Calculated properties

Measurements on CuCl (F-43m) find a volume of 19.90 Å³/atom (diffraction). At the GFN1-xTB (tight binding) level, gamma-copper(I) chloride shows an atomic volume of 20.9 Å^3/atom.

According to DFT-PBE, LaAgV2O6 in P4/mmm (8 GPa) has a net magnetic moment μ of 0.13 μ_B/atom.

At the DFT-PBEsol level, Na2CoSnO4 in C2/m shows a maximum site-projected spin moment of 2.520 Bohr magnetons.

At the DFT-PBEsol level, CoRh in Cmcm (remark: not the ground state) shows a ν_H of 0.307, a polycrystalline P-wave velocity of 5.792 km/s, a polycrystalline transverse sound velocity of 3.059 km/s and a Debye characteristic temperature from elastic data of 442.6 K.